Calculated properties

LDA gives rhombohedral Al₂PAs [R3m] ((101̄0)-plane biaxial strain: -2.4%) an atomic volume of 20.6 Å³/atom. HISS gives tetragonal LiAgAl₂Se₄ [I4̄] an atomic volume of 23.7 Å³/atom. PET-OMat-S (machine-learned potential) predicts that rhombohedral Ti₂V₂C₃ [R3̄m] has an atomic volume of 10.7 Å³/atom. r2SCAN+D3(BJ) gives ferroelectric thiourea (CH₄N₂S) an atomic volume of 10.6 Å³/atom. GGA-PBEsol gives monoclinic Pt₂AgS₄ [P2/m] an atomic volume of 18.9 Å³/atom. PET-OMAD-S+D3(BJ) (machine-learned potential) predicts that monoclinic Li₂HgSnS₂Te₂ [C2] has an atomic volume of 25.4 Å³/atom. optB88-vdW gives Cu2HgSiO4 [Pmn21] (-1.5% uniaxial strain along [010]) an atomic volume of 12.2 Å³/atom. HSE06+D3 gives trigonal MoCl₆ [P3̄1m] (under 0.5 GPa pressure) an atomic volume of 25.6 Å³/atom. GGA-PBEsol predicts that TiCu2Ga5 [I4/mmm] has an atomic volume of 14.3 Å³/atom. MACE-MPA-0 (machine-learned potential) predicts that tetragonal AuInSnTe₄ [I4̄] has an atomic volume of 35.4 Å³/atom. mBEEF predicts that hexagonal calcium iridate [P6₃22] (under 2 GPa pressure) has an atomic volume of 13.5 Å³/atom. In the lab, CaIrO3 (Cmcm) at ambient pressure shows a volume of 11.34 Å³/atom (298 K, diffraction). GGA-PBEsol gives FeB-type HfSi [Pnma] an atomic volume of 16.7 Å³/atom. As measured, it has a volume of 16.97 Å³/atom (diffraction). HSE06 gives monoclinic Nb₄Co₃Ni₃Cu₂ [Pm] ((001)-plane biaxial strain: +0.8%) an atomic volume of 12.9 Å³/atom. MACE-MPA-0 (machine-learned potential) gives monoclinic CoSnBiSb [Pm] an atomic volume of 29.4 Å³/atom. PET-OMAD-S (machine-learned potential) gives monoclinic NiTaNb₂W₄ [C2/m] ((001)-plane biaxial strain: -1%) an atomic volume of 15.6 Å³/atom. GAM gives FrAg2CuSe2 [C2/m] an atomic volume of 36.8 Å³/atom. GGA-PBEsol predicts that VNi6Si [P4/mmm] has an atomic volume of 10.6 Å³/atom. r²SCAN gives InSbO2 [R-3m] an atomic volume of 16.0 Å³/atom. B3PW91 gives tetragonal CaPbTe₂ [P4/mmm] an atomic volume of 34.0 Å³/atom. GGA-PBEsol gives tetragonal Hf₂N₂O [I4/mmm] (remark: doubtful) an atomic volume of 17.0 Å³/atom. MACE-MPA-0 (machine-learned potential) gives cubic ReMn₂Ga [Fm3̄m] an atomic volume of 13.1 Å³/atom. GGA-PBEsol predicts that thortveitite-type indium germanate ((100)-plane biaxial strain: -3.6%) has an atomic volume of 12.6 Å³/atom. Measurements on unstrained In2Ge2O7 (C2/m) find a volume of 12.73 Å³/atom (300 K, diffraction). LDA gives tetragonal USiS [P4/nmm] ((001)-plane biaxial strain: +2.4%) an atomic volume of 18.3 Å³/atom. In experiments on unstrained USiS (P4/nmm), the volume is 19.59 Å³/atom (diffraction). GGA-PBEsol predicts that UAu2Sn [R-3m] has an atomic volume of 20.9 Å³/atom. In experiments on UAu2Sn (Fm-3m), the volume is 21.10 Å³/atom (diffraction). r²SCAN gives Ag2Al3 [I4/mmm] an atomic volume of 16.4 Å³/atom. PET-OMat-S (machine-learned potential) predicts that trigonal ditantalum nitride [P3̄1m] has an atomic volume of 13.5 Å³/atom. AM05 gives orthorhombic BaCuSO [Pmmm] (under uniaxial strain of +1.5% in the [001] direction) an atomic volume of 20.0 Å³/atom. r²SCAN gives orthorhombic Ru₃Ni [Pmm2] ((001)-plane biaxial strain: -1.5%) an atomic volume of 12.7 Å³/atom. r²SCAN predicts that monoclinic Cd₈SeS₃Te₄ [Pm] (under 1 GPa pressure) has an atomic volume of 29.9 Å³/atom. PET-OMat-S (machine-learned potential) gives orthorhombic Hf₂IrPdSi₂ [Pmn2₁] an atomic volume of 16.1 Å³/atom. GGA-PBEsol gives orthorhombic In₂B₂PAsSb₂ [Amm2] an atomic volume of 22.0 Å³/atom. SevenNet-0+D3(BJ) (machine-learned potential) gives tetragonal Sr₂NiSeO₆ [I4/m] (remark: not the ground state) an atomic volume of 11.8 Å³/atom.